First-principles data

r2SCAN+DMFT at 600 K with a fixed double counting gives Co2 Fe1 Ga1 in Fm3̄m a magnetic-ion share of the DMFT DOS at the gap edge where that share is smaller (0 if gapless or if a wide band sets the gap) of 0.00 % and a site-averaged persistent magnetic moment μ_Fe in DMFT of 2.61 μ_B.

r2SCAN predicts that the (121) surface of Ag2Au3 in P4/m has a workfunction of 4.85 eV.

r2SCAN gives Al3 Co4 Fe1 in R3̄m a ΔEf of -0.43 eV atom⁻¹.

r2SCAN gives aluminum antimonide (AlSb) a V/N of 29.5 Å^3/atom. In experiments on it, the volume is 28.86 Å³/atom (diffraction).

r2SCAN gives Ir1 Sb2 in P2₁/c a net spin moment of 0.00 Bohr magnetons per atom.

HSE06 gives Cl3 La3 N2 in Cmcm a computed VBM–CBM gap of 2.25 eV.

r2SCAN predicts that Ca1 Cu3 O12 Pt4 in Im3̄ has a ΔEf of -0.93 eV atom⁻¹.

r2SCAN+rVV10 gives orthorhombic bismuth metasilicate in Cmc2₁ a density ρ of 7.96 g cm⁻³, an energy relative to competing phases of 2 meV per atom and a cohesive energy of the solid of 5.04 eV atom⁻¹.